At the DFT (r2SCAN) level, Ir3AgZn2Al2 in No. 123 shows a volume per atom of 14 Å3/atom.
At the DFT (r2SCAN) level, BaPb2BrF5 in No. 129 shows a volume per atom of 19 Å3/atom.
At the r2SCAN+rVV10 level, LaAl2Si2 in No. 164 shows a volume per atom of 22 Å3/atom.
According to r2SCAN+rVV10, NaVTeO6 in No. 143 has a net spin moment of 0.0 μB per atom.
According to DFT (r2SCAN), D023-ZrGa3 in I4/mmm has a logarithmic average phonon frequency ω_log in r2SCAN of 15.8 meV and a r2SCAN product λ⟨ω²⟩ of EPC constant and mean square phonon frequency of 92 meV².
At the r2SCAN with independent particles and HSE06's gap, at 589 nm level, Ba3Nb6Si4O26 in No. 189 shows a birefringence at 589 nm (if below the direct band gap) of 0.142 and a refractive index n at 589 nm (below the direct band gap) of 2.07.
At the a learned potential, quasi-harmonic to first order, on a structure that the potential relaxed and DFT didn't level, Hf2NbZn in Fm-3m shows an αL (directional avg., 300 K, ML potential) of 9.0 ppm/K, an average linear CTE (300–1000 K, MLIP) of 9.3 ppm/K, a thermodynamic Grüneisen parameter at 300 K computed with a machine-learned interatomic potential of 1.55, a MLIP-predicted isochoric thermal pressure coefficient at 300 K of 3.29 MPa/K, a MLIP-predicted coefficient of thermal expansion αa at 300 K of 9.0 ppm/K and a coefficient of thermal expansion in the b direction at 300 K calculated with a machine learning interatomic potential of 9.0 ppm/K.
At the r2SCAN+rVV10 level, BaCN2 in No. 62 shows a dn_avg/dP of 17.27 10⁻³ per GPa, a maximum stress-optic coefficient of 49.3 per TPa, a maximum acousto-optic figure of merit M2 for longitudinal waves of 42.17 10⁻¹⁵ s³/kg and a maximum Brillouin figure of merit n⁷p²/(ρv) of 903.9 10⁻⁹ m² s/kg.
At the DFT (r2SCAN) level, YZnAl in No. 186 shows a volume per atom of 21 Å3/atom.
At the DFT (r2SCAN) level, Ac3RuIr2Sn3 in No. 189 (element: Ir) shows a mean screening shift of the Ir 4f7/2 core level of 0.23 eV.
According to DFT (r2SCAN), K2ZrMoN4 in I-4 has a mass per unit volume of 3.60 g/cc, a formation energy ΔEcp relative to the most competing phases of 19 meV atom⁻¹ and a crystal binding energy relative to isolated atoms of 4.94 eV/atom.
In the lab, MgS (Fm-3m) shows a density of 2.68 g/cm³ (pycnometry) and a cohesive energy of 739 kJ/mol (heats of formation). At the r2SCAN+rVV10 level, MgS in Cmmm shows a mass per unit volume of 2.51 g/cc and a crystal binding energy relative to isolated atoms of 4.08 eV/atom.
At the the Bethe-Salpeter equation for an X-ray absorption spectrum (on r2SCAN's bands) level, (NO2)H3F4 in No. 1 shows a X-ray absorption cross section at the first maximum of the nitrogen K edge from the Bethe–Salpeter equation of 15.399 Mb.
At the DFT (r2SCAN) level, CsLi2P in No. 59 shows a net spin moment of 0.0 μB per atom.
At the DFT (r2SCAN) level, ScMgCu4 in No. 216 shows a computed electronic band gap of 0.0 eV.
At the DFT (r2SCAN) level, Ba4Ti3Si3O16 in No. 36 shows a computed electronic band gap of 4.3 eV.
At the r2SCAN+rVV10 level, Sr2Y5As5 in I4/mmm shows a volume per atom of 29 Å3/atom.
At the r2SCAN+rVV10 level, LiZnSiPN4 in No. 82 shows a mass per unit volume of 4.04 g/cc, a formation energy ΔEcp relative to the most competing phases of 12 meV atom⁻¹ and a crystal binding energy relative to isolated atoms of 4.86 eV/atom.
According to DFT (LDA), Sr3InN in No. 221 has a net spin moment of 0.0 μB per atom.
According to DFT (r2SCAN), Ni3Si7 in No. 229 has a highest Γ-point phonon frequency without LO–TO splitting of 496 1/cm, a minimum optical vibrational frequency of 31 1/cm and an RMS phonon frequency of 247 1/cm.
At the hybrid DFT (HSE06) level, KMgSb in P4/nmm shows a net spin moment of 0.0 μB per atom.
When Na2PtH4 (I4/mmm) is measured, the volume is 13.49 Å³/atom (diffraction). According to r2SCAN+rVV10, Na2PtH4 in No. 139 has a volume per atom of 13 Å3/atom.
At the DFT (r2SCAN) level, BaTaNbO6 in P-1 shows an electronic dielectric constant of 4.67, a frequency of the softest optical mode at the Brillouin-zone center of 57 1/cm, a highest Γ-point phonon frequency including LO–TO splitting of 845 1/cm and an average polar-mode frequency ⟨ω⟩ of 134 1/cm.
According to DD-r2SCANH with spin-orbit coupling, TiWO2(PO4)2 in No. 85 has a DD-r²SCANH Eg(min. direct) − Eg(fundamental) of 0.16 eV.
According to r2SCAN+rVV10, ordered PbI1.5Br0.5 in No. 31 has a mass per unit volume of 6.70 g/cc, a formation energy ΔEcp relative to the most competing phases of 31 meV atom⁻¹ and a crystal binding energy relative to isolated atoms of 2.79 eV/atom.
At the r2SCAN+rVV10 level, Tl2S in No. 194 shows a net spin moment of 0.0 μB per atom.
At the r2SCAN+rVV10 level, CaPd2P2 in No. 139 shows a volume per atom of 16 Å3/atom.
At the DFT (r2SCAN) level, Li2PtP in No. 194 (wavelength: 633, thickness: 10) shows a chroma of 7, a flat-surface solar absorptance of 45 %, a luminous transmittance in daylight (10 nm film) of 59 %, a width of the hyperbolic energy window of 0.80 eV and a variation of reflectance R with polarisation at 633 nm of 48 points.
According to linear response in PBEsol, InPb in No. 166 has a dimensionless e-ph coupling constant of 1.10.
At the r2SCAN+rVV10 level, Cs2TlSbI6 in No. 225 shows an electron DOS mass of 0.82 m_0, a m*e along the lightest axis of 0.22 m_0, an electron effective mass in the heaviest direction of 0.22 m_0, a splitting between the lowest and next conduction bands at the conduction band minimum of 0.00 eV, a hole density-of-states effective mass of 0.08 m_0 and a mh* along the lightest direction of 0.09 m_0.
At the DFT (r2SCAN) level, SrAuH in No. 129 shows a volume per atom of 20 Å3/atom.
According to DFT-PBEsol, Na2Li4Br3Cl3 in No. 8 has a formation energy of -1.7 eV/atom.